DFT results

## manganese phosphide [Pnma], (001) slab, 5.8-Å-thick slab
r2SCAN results
density of states N(E) averaged over approximately E_F ± 0.2 eV: 0.671 states/eV per atom
spin polarisation near the Fermi level: 0.80 %
largest local magnetic moment (spin contribution): 3.023 μB

## FeCo2Ni3 [C2/m], (100) surface, 4.0 Å film
PBEsol results
density of states N(E) averaged over approximately E_F ± 0.2 eV: 1.075 states/eV per atom
spin polarisation near the Fermi level: -75.30 %
largest local magnetic moment (spin contribution): 2.826 μB

## TaV [Cmmm], (100) slab, 8.0-Å-thick slab
PBEsol results
density of states N(E) averaged over approximately E_F ± 0.2 eV: 1.137 states/eV per atom

## tetrataenite (NiFe), (101) slab, 12.3-Å-thick slab
revPBE results
density of states N(E) averaged over approximately E_F ± 0.2 eV: 0.800 states/eV per atom
spin polarisation near the Fermi level: -57.65 %
largest local magnetic moment (spin contribution): 2.827 μB

## Fe₂PtPd [Pmmm]
PBEsol results
density of states N(E) averaged over approximately E_F ± 0.2 eV: 0.649 states/eV per atom
average electron speed at the Fermi level: 4.434 10⁵ m/s
spin polarisation near the Fermi level: -44.32 %
Hill-averaged shear modulus G_H: 99.32 GPa
Hill Young's modulus E_H: 257.9 GPa
largest local magnetic moment (spin contribution): 2.861 μB

## Heusler VMn2Al [Fm-3m]
r2SCAN+rVV10 results
remark: doubtful
density of states N(E) averaged over approximately E_F ± 0.2 eV: 0.527 states/eV per atom
average electron speed at the Fermi level: 3.423 10⁵ m/s
spin polarisation near the Fermi level: 11.18 %
largest local magnetic moment (spin contribution): 2.911 μB
experiment: ordered moment = 1.5 μB (L21, for Mn, 298 K, neutron powder diffraction)

## CaMnBi2 [P4/nmm], (100) surface, 9.0 Å film
r2SCAN results
remark: not the ground state
density of states N(E) averaged over approximately E_F ± 0.2 eV: 0.593 states/eV per atom
spin polarisation near the Fermi level: 6.96 %
largest local magnetic moment (spin contribution): 3.695 μB

## D022 vanadium trialuminide, (100) slab, 5.6-Å-thick slab
PBEsol results
density of states N(E) averaged over approximately E_F ± 0.2 eV: 0.691 states/eV per atom
spin polarisation near the Fermi level: -15.27 %
largest local magnetic moment (spin contribution): 0.594 μB

## B2 NiAl [Pm-3m]
PBEsol results
density of states N(E) averaged over approximately E_F ± 0.2 eV: 0.414 states/eV per atom
average electron speed at the Fermi level: 7.338 10⁵ m/s

## dhcp aluminum [P6₃/mmc], (0001) slab, 16.2-Å-thick slab
PBE results
density of states N(E) averaged over approximately E_F ± 0.2 eV: 0.472 states/eV per atom

## WMoS₂Te₂ [Pm], ultrathin sheet, 2-layer slab
LDA results
density of states N(E) averaged over approximately E_F ± 0.2 eV: 0.351 states/eV per atom

## Ti₂HfCN₂ [P-3m1], (10-10) slab, 10.7-Å-thick slab
r2SCAN results
density of states N(E) averaged over approximately E_F ± 0.2 eV: 0.320 states/eV per atom

## MoGeSi [Fdd2], (010) slab, 6.6-Å-thick slab
PBEsol results
density of states N(E) averaged over approximately E_F ± 0.2 eV: 0.682 states/eV per atom

## Co₂Pd [I4/mmm], (110) slab, 3.7-Å-thick slab
PBEsol results
density of states N(E) averaged over approximately E_F ± 0.2 eV: 1.292 states/eV per atom
spin polarisation near the Fermi level: -72.93 %
largest local magnetic moment (spin contribution): 1.928 μB

## PdNiGeSi [Pmn2₁], (100) slab, 6.7-Å-thick slab
r2SCAN results
density of states N(E) averaged over approximately E_F ± 0.2 eV: 0.369 states/eV per atom

## Ni3S2 [R32], (0001) surface, 7.0 Å film
r2SCAN results
density of states N(E) averaged over approximately E_F ± 0.2 eV: 0.980 states/eV per atom

## beta-MoGe2 [I4/mmm], (001) surface, 12.3 Å film
PBE+rVV10L results
density of states N(E) averaged over approximately E_F ± 0.2 eV: 0.629 states/eV per atom

## Zr4AlPb [P-6m2], (11-20) surface, 10.0 Å film
PBE results
density of states N(E) averaged over approximately E_F ± 0.2 eV: 0.936 states/eV per atom

## NbSTe [R3m], ultrathin sheet, 1 monolayer
LDA (VWN) results
density of states N(E) averaged over approximately E_F ± 0.2 eV: 1.138 states/eV per atom

## CsCl-type MgDy
LDA (VWN) results
density of states N(E) averaged over approximately E_F ± 0.2 eV: 8.510 states/eV per atom
average electron speed at the Fermi level: 0.433 10⁵ m/s
spin polarisation near the Fermi level: -85.79 %
largest local magnetic moment (spin contribution): 4.682 μB
experiment: ordered moment = 6 μB (powder, for Dy, neutron diffraction)

## Ru₂Al₃ [I4/mmm]
PBE results
density of states N(E) averaged over approximately E_F ± 0.2 eV: 0.262 states/eV per atom

## indium antimonide [Imm2], (100) slab, 8.4-Å-thick slab
PBE results
remark: doubtful
density of states N(E) averaged over approximately E_F ± 0.2 eV: 0.496 states/eV per atom

## WC-type molybdenum phosphide, (11-20) slab, 6.4-Å-thick slab
WC results
density of states N(E) averaged over approximately E_F ± 0.2 eV: 0.755 states/eV per atom

## fct iron platinum, (110) slab, 9.5-Å-thick slab
PBE results
density of states N(E) averaged over approximately E_F ± 0.2 eV: 0.876 states/eV per atom
spin polarisation near the Fermi level: -50.56 %
largest local magnetic moment (spin contribution): 3.073 μB